DFT results

[AM05] NbO4Sb (#15) (remark: doubtful: it includes the strain energy of another functional's geometry): energy of formation = -2.01 eV per atom
[mBJ] BaSrCl4 (P4/mmm), +0.8% biaxial strain in the (110) plane: computed band gap = 7.01 eV
[GGA-PBEsol] CaO4S (#88) (remark: without LO-TO splitting): top optical phonon = 1092 cm⁻¹ [lab value: CaO4S (Cmcm): highest zone-centre phonon 1160 cm⁻¹ (Raman)]
[GGA-PBEsol] sodium neodymium oxide (NaNdO2) (#166): volume = 14.7 Å³ per atom
[r²SCAN] Cu2LiS3SeTa (#46): energy of formation = -0.91 eV per atom
[rev-vdW-DF2] S11SeTa4 (#6), +2% biaxial strain in the (010) plane, other dimensions held: density of states within about 0.4 eV of the Fermi level = 0.208 states/eV per atom, energy relative to the unstrained cell = 5.253 meV/atom, mean in-plane stress, positive in tension = 2.096 GPa
[GGA-PBEsol] titanium cobalt silicide (TiCo6Si5) (#65), at 6 GPa: volume = 10.5 Å³ per atom
[LDA] LiPd2Zn intermetallic (#225): computed band gap = 0.00 eV
[LDA] NbSSe3V (#156): density of states within about 0.2 eV of the Fermi level = 0.708 states/eV per atom, largest spin moment on one atom = 0.000 μB, spin polarisation near the Fermi level = -2.24 %
[GGA-PBEsol] CsHMoN2O9 (#14) (remark: without LO-TO splitting): top optical phonon = 2976 cm⁻¹
[r²SCAN] magnesium vanadium oxide (MgVO3) (#63): volume = 13.9 Å³ per atom [lab value: MgVO3 (Cmmm): volume 13.88 Å³/atom (diffraction)]
[GGA-PBEsol] CrRhPd6 (P4/mmm) (remark: not the ground state; doubtful): volume = 14.2 Å³ per atom
[LAK] lithium magnesium platinum arsenide (LiMgPtAs) (#216): volume = 15.4 Å³ per atom
[r²SCAN] Nb8Rh intermetallic (#69): density of states within about 0.2 eV of the Fermi level = 0.882 states/eV per atom, shear modulus (Hill average) = 52.78 GPa, Young's modulus (Hill average) = 144.9 GPa, Poisson's ratio (Hill average) = 0.372, longitudinal speed of sound in a polycrystal = 5.385 km/s, transverse speed of sound in a polycrystal = 2.427 km/s
[r2SCAN+rVV10] ScCuZnAl intermetallic (#216): density of states within about 0.2 eV of the Fermi level = 0.265 states/eV per atom, mean Fermi velocity = 8.708 10⁵ m/s
[LDA] potassium palladium sulfide (K2PdS2) (#71): energy of formation = -1.05 eV per atom